Simulation summary

Q: What does evGW0@PBEsol give for Au2CO3 in P21/m, #11?
A: The theoretical lowest direct band-gap energy E_dir is 2.448 eV.

Task: estimate the DFT-HSE06 result for corundum-type In2O3 in R-3c (+0.75% shear strain between [0001] and [1-100]) (remark: doubtful: the differences between the cells may be largely numerical noise or rounding).
Answer: effective mass of electrons 0.21 m0
In experiments on unstrained In2O3 (Ia-3), the electron mass is 0.3 m_e (density-of-states).

Q: What does DFT-PBEsol give for C14 Laves phase Co2Ta (+4.5% strain applied along the [11-20] axis)?
A: The atomic volume is 12.4 Å^3/atom.
As measured, unstrained Co2Ta (Fd-3m) has a volume of 12.59 Å³/atom (diffraction).

Task: estimate the MACE-MPA-0 (machine-learned potential) result for AgNa2AsSeS3 in Cm, #8.
Answer: formation energy -0.49 eV/atom

Task: estimate the rVV10 result for C10H14FeN4O12 in P-1, #2 (at 2 gigapascals) (remark: without LO-TO splitting).
Answer: highest optical phonon frequency at Γ 3471 cm⁻¹

Q: What does r²SCAN+rVV10 give for C8H4N2O2 in P21/c, #14?
A: The theoretical lowest direct band-gap energy E_dir is 3.426 eV.

Q: What does DFT-r2SCAN give for LiGe2 in R-3m (remark: without LO-TO splitting)?
A: The highest optical phonon frequency at Γ is 386 cm⁻¹.

Task: estimate the TM result for Ti4In2Sn5Ge in Cm.
Answer: density of states N(E) averaged over approximately EF ± 0.4 eV 0.484 states/eV per atom